AgLa (Pm-3m); PET-OMAD-S (machine-learned potential); polycrystalline longitudinal elastic wave velocity vl: 2.962 km s⁻¹; isotropic aggregate VS: 1.067 km s⁻¹; elastic Debye temperature θD: 120.8 K; vs expt.: Debye temperature 125 K (cubic, calorimetric)
Nb (niobium metal) (Im-3m); GFN1-xTB (tight binding); polycrystalline longitudinal elastic wave velocity vl: 4.268 km s⁻¹; isotropic aggregate VS: 2.112 km s⁻¹; elastic Debye temperature θD: 264.1 K; vs expt.: longitudinal speed of sound 5068 m/s (293 K), transverse speed of sound 2.1 km/s (polycrystal, 293 K), Debye temperature 277 K (from elastic constants, T to 0 K)
L12 Fe3Pt (Pm-3m); MACE-MPA-0 (machine-learned potential); polycrystalline longitudinal elastic wave velocity vl: 4.489 km s⁻¹; isotropic aggregate VS: 2.042 km s⁻¹; elastic Debye temperature θD: 290.9 K
ordered Ge₀.₅Si₀.₅O₂ (F-43m); MACE-MPA-0 (machine-learned potential); polycrystalline longitudinal elastic wave velocity vl: 8.812 km s⁻¹; isotropic aggregate VS: 4.218 km s⁻¹; elastic Debye temperature θD: 527.5 K
B20 nickel monosilicide (P2₁3); PET-OMat-S (machine-learned potential); polycrystalline longitudinal elastic wave velocity vl: 6.072 km s⁻¹; isotropic aggregate VS: 2.509 km s⁻¹; elastic Debye temperature θD: 375.2 K; vs expt.: NiSi (Pnma): Debye temperature 497 K (single crystal, calorimetric, T^3 term of the low-temperature specific heat)
Mo6AlGa (Pm-3); PET-MAD-S 1.6 (machine-learned potential); polycrystalline longitudinal elastic wave velocity vl: 6.088 km s⁻¹; isotropic aggregate VS: 3.596 km s⁻¹; elastic Debye temperature θD: 479.4 K
fluorite calcium difluoride; PET-OMAD-S (machine-learned potential); polycrystalline longitudinal elastic wave velocity vl: 6.570 km s⁻¹; isotropic aggregate VS: 3.651 km s⁻¹; elastic Debye temperature θD: 511.4 K; vs expt.: longitudinal speed of sound 6.696 km/s (273.1 K, Hill average of single-crystal constants), transverse speed of sound 3.68 km/s (273.1 K, Hill average of single-crystal constants), Debye temperature 475 K (calorimetric, Debye fit to heat capacity data, heat capacity fit)
Ge₆Si₅Sn (C2); r2SCAN; polycrystalline longitudinal elastic wave velocity vl: 6.016 km s⁻¹; isotropic aggregate VS: 3.672 km s⁻¹; elastic Debye temperature θD: 428.4 K
W (wolfram) (Im-3m); GFN1-xTB (tight binding); polycrystalline longitudinal elastic wave velocity vl: 5.111 km s⁻¹; isotropic aggregate VS: 2.761 km s⁻¹; elastic Debye temperature θD: 356.3 K; vs expt.: longitudinal speed of sound 5410 m/s, transverse speed of sound 2.89 km/s (polycrystal, 295 K), Debye temperature 400 K (calorimetric, low-temperature limit)
CoIn₂Ni (P4/mmm); PBEsol; polycrystalline longitudinal elastic wave velocity vl: 4.699 km s⁻¹; isotropic aggregate VS: 2.362 km s⁻¹; elastic Debye temperature θD: 321.4 K
GaP (gallium(III) phosphide) (F-43m), lattice fixed to that of InP; PBE+D3(BJ); polycrystalline longitudinal elastic wave velocity vl: 4.754 km s⁻¹; isotropic aggregate VS: 3.357 km s⁻¹; elastic Debye temperature θD: 368.5 K; vs expt.: unstrained GaP (zincblende, F-43m): Debye temperature 456 K
YIn3N4 (Pm-3m); PBE; polycrystalline longitudinal elastic wave velocity vl: 6.120 km s⁻¹; isotropic aggregate VS: 3.574 km s⁻¹; elastic Debye temperature θD: 494.8 K
AlMg₃ (Pm-3m); CHGNet 0.3.0 (machine-learned potential); polycrystalline longitudinal elastic wave velocity vl: 5.336 km s⁻¹; isotropic aggregate VS: 2.245 km s⁻¹; elastic Debye temperature θD: 274.6 K
AgF₃Rb (Pm-3m); SevenNet-0 (machine-learned potential); polycrystalline longitudinal elastic wave velocity vl: 3.503 km s⁻¹; isotropic aggregate VS: 1.627 km s⁻¹; elastic Debye temperature θD: 210.5 K
rock-salt CoO (Fm-3m); rigid-ion Morse (force field) (remark: not the ground state); polycrystalline longitudinal elastic wave velocity vl: 6.618 km s⁻¹; isotropic aggregate VS: 3.808 km s⁻¹; elastic Debye temperature θD: 593.5 K; vs expt.: longitudinal speed of sound 6.56 km/s (293 K), transverse speed of sound 3.297 km/s (rock salt, single crystal, 295 K, Hill average from single-crystal constants, ultrasonic pulse), Debye temperature 513 K (298 K, from elastic constants)
B2 nickel monoaluminide (Pm-3m); EAM (force field); polycrystalline longitudinal elastic wave velocity vl: 4.972 km s⁻¹; isotropic aggregate VS: 2.133 km s⁻¹; elastic Debye temperature θD: 302.7 K